DFT results

With r²SCAN+U+rVV10, we obtain for monoclinic WTcCl₆ in C2/m a volume per atom of 23.5 Å³ per atom. Calculations on FeIF in P42/mmc with r²SCAN+U yield a volume per atom of 22.0 Å³ per atom. With r²SCAN+rVV10, we obtain for tetragonal NiMnI₂ in P-4m2 a volume per atom of 25.6 Å³ per atom. With r²SCAN, we obtain for rhombohedral MnBeSb in R3m a density ρ of 5.89 g cm⁻³, an E_hull (compound itself excluded from the hull) of 342 meV per atom, a cohesion energy of 3.04 eV/atom and a D(E_F) of 0.22 per eV per atom. Calculations on triclinic CaO₄H₄(O₂) in P-1 (non-spin-polarized) with r²SCAN yield a volume per atom of 11.1 Å³ per atom. With DD-r²SCANH with spin-orbit coupling, we obtain for monoclinic NaLuW₂O₈ in P2 an E_g^dir − E_g (DD-r2SCANH) of 0.20 eV. As measured, Hg3S2Cl2 (I213) has a volume of 25.52 Å³/atom (diffraction). With r²SCAN, we obtain for alpha-Hg₃S₂Cl₂ a volume per atom of 26.5 Å³ per atom. Calculations on rhombohedral CoFe₂TcO₆ in R3 with r²SCAN+U yield a volume per atom of 10.4 Å³ per atom. With r²SCAN, we obtain for rhombohedral GaS in R3m a net spin moment of 0.00 Bohr magnetons per atom. Calculations on rhombohedral Ca₃Mn₅O₁₂ in R3 with r²SCAN yield a formation enthalpy of -2.44 eV/atom. Calculations on Cs2Pd3F12 in P-4m2 with r²SCAN yield a formation enthalpy of -1.80 eV/atom. With r²SCAN, we obtain for trigonal Ba₃HfRe₂O₉ in P-3m1 a calculated min. direct gap of 1.53 eV. Calculations on monoclinic Rb₂K₂Al₃F₁₃ in P2/m with r²SCAN+rVV10 yield a volume per atom of 14.0 Å³ per atom. With r²SCAN+U, we obtain for orthorhombic TlMnO₄ in Pnma a volume per atom of 15.6 Å³ per atom. Calculations on rhombohedral BaNi₂(PO₄)₂ in R-3 with r²SCAN yield a calculated E_gap of 3.17 eV. Calculations on hexagonal ScMoN₂ in P6₃/mmc with r²SCAN yield a shear modulus G of 127 GPa and a Young's modulus (Y) of 330 GPa. Calculations on tetragonal ordered In₀.₅Ga₀.₅As in I-42d with r²SCAN+rVV10 yield a volume per atom of 25.1 Å³ per atom. Calculations on BaCu6O8 in Fm-3m with r²SCAN yield a volume per atom of 14.0 Å³ per atom. Calculations on tetragonal CrAsO₄ in I4₁md with r²SCAN+U+rVV10 yield a largest atom-resolved magnetic moment of 2.34 Bohr magnetons, a volume magnetization μ_0M of 0.00 T and an E(lowest non-FM order) − E(FM) of -13 meV per magnetic atom. Calculations on the monoclinic NiSeS (001) surface in P2/m with PET-MAD (on structures that it relaxed, not DFT) yield a dissociative adsorption barrier of gas-phase H₂O (MLIP, on MLIP-relaxed structures) of 1.50 eV and a H₂O dissociation barrier from the adsorbed state, with energies and relaxed structures from a machine-learned interatomic potential of 1.84 eV. With r²SCAN, we obtain for NaFeGaF6 in P42nm a calculated E_gap of 1.32 eV. With r²SCAN+rVV10, we obtain for Ba2La2Cu2Tc2O11 in P4/mmm a largest atom-resolved magnetic moment of 1.43 Bohr magnetons, a volume magnetization μ_0M of 0.00 T, an abs(P(E_F)) of 0.0 % and an E(lowest non-FM order) − E(FM) of -242 meV per magnetic atom. Calculations on ScBC in Cmcm with rev-vdW-DF2 yield a calculated E_gap of 0.00 eV. Calculations on tetragonal Cu₂GeO₄ in I-42m with r²SCAN yield a volume per atom of 12.0 Å³ per atom. Calculations on tetragonal Lu₄ZrTl₃ in I4/mcm with r²SCAN yield a volume per atom of 25.3 Å³ per atom. With r²SCAN+D4, we obtain for triclinic ordered Te₃BrCl in P-1 a volume per atom of 35.4 Å³ per atom. Calculations on monoclinic C₃N₃Cl₃ in C2/c with r²SCAN+D4 yield a formation enthalpy of -0.03 eV/atom. With r²SCAN+rVV10, we obtain for orthorhombic K₂PdClF₃ in Amm2 a net spin moment of 0.00 Bohr magnetons per atom. Experimentally, NaCl (phase not stated) has a formation enthalpy of -411.2 kJ/mol (standard enthalpy). With r²SCAN, we obtain for NaCl in I4/mmm a formation enthalpy of -2.02 eV/atom. With r²SCAN+U, we obtain for tetragonal FeTaO₄ in P-42₁m a current spin polarization along the optimal direction of 0.0 %, a maximum altermagnetic splitting ΔE_max of 0.00 eV, a mean altermagnetic spin-splitting energy ⟨ΔE⟩ of 0.000 eV and an altermagnetic (AM) stabilisation energy ΔE = min(E_non-AM) − min(E_AM) of -2.0 meV per magnetic atom. With PBE, we obtain for orthorhombic Sm₂Te₂S in Ibam a density ρ of 6.25 g cm⁻³, an E_hull (compound itself excluded from the hull) of 53 meV per atom and a D(E_F) of 0.02 per eV per atom. Calculations on tetragonal Cu₂MnGeTe₄ in I-4 with r²SCAN yield a net spin moment of 0.00 Bohr magnetons per atom.